Within r2SCAN meta-GGA, KAg2GeTe4 (space group I-42m) is found to have a volume per atom of 32 Å^3/atom.
Within r2SCAN meta-GGA, trigonal CuLi2O3 (space group No. 151) is found to have a volume per atom of 8 Å^3/atom.
Within r2SCAN meta-GGA, La2CuSbS5 (space group Ima2) is found to have a volume per atom of 22 Å^3/atom.
Within r2SCAN meta-GGA, cubic Cr3CaCs4Cl12 (space group No. 204) is found to have a volume per atom of 28 Å^3/atom.
trigonal HgPbF3 (space group No. 164) was studied in HSE06 hybrid DFT, where its volume per atom equals 19 Å^3/atom.
Within r2SCAN meta-GGA, orthorhombic Li5SiP3 (space group No. 44) is found to have a volume per atom of 16 Å^3/atom.
Cs4MgBi2 (space group R-3m) was studied in r²SCAN+rVV10, where its volume per atom equals 58 Å^3/atom.
trigonal In2Au3Tm (space group No. 164) was studied in DFT (PBE), where its volume per atom equals 21 Å^3/atom.
TlFeCl4 (space group Pmn21) was studied in DFT (PBE), where its volume per atom equals 35 Å^3/atom.
Within r²SCAN+D4, monoclinic IrTeCl (space group No. 12) is found to have a volume per atom of 24 Å^3/atom.
Within r²SCAN+D4, triclinic GaGe2Br7 (space group No. 2) is found to have a volume per atom of 33 Å^3/atom.
ZrMnP (space group P-62m) was studied in DFT (PBE), where its volume per atom equals 14 Å^3/atom.
tetragonal AlNaP2 (space group No. 119) was studied in r2SCAN meta-GGA, where its volume per atom equals 19 Å^3/atom.
monoclinic Ni2LiNaO4 (space group No. 12) was studied in r²SCAN+U, where its volume per atom equals 9 Å^3/atom.
When BiNa3O4 (P2/c) is measured, the volume is 13.08 Å³/atom (diffraction). orthorhombic BiNa3O4 (space group No. 65) was studied in r2SCAN meta-GGA, where its volume per atom equals 13 Å^3/atom.
Within r2SCAN meta-GGA, orthorhombic NiMnY (space group No. 62) is found to have a volume per atom of 18 Å^3/atom.